Calculated properties

- S2 Zr1 in Fd-3m: GGA-PBEsol energy of formation -1.59 eV/atom; vs experiment: S2 Zr1 (P-3m1): formation enthalpy -576.9 kJ/mol (at 298 K)
- Ge1 S1 Sn1 Te1 in Pm, atomically thin sheet, 1 layer: r²SCAN (remark: doubtful: it includes the strain energy of another functional's geometry) energy of formation -0.17 eV/atom
- Cl1 O2 Sb1 Sr1 in P21/m: SevenNet-0 (machine-learned potential) energy of formation -2.14 eV/atom
- IrCoPbO6 in P-31m: GGA-PBEsol energy of formation -0.91 eV/atom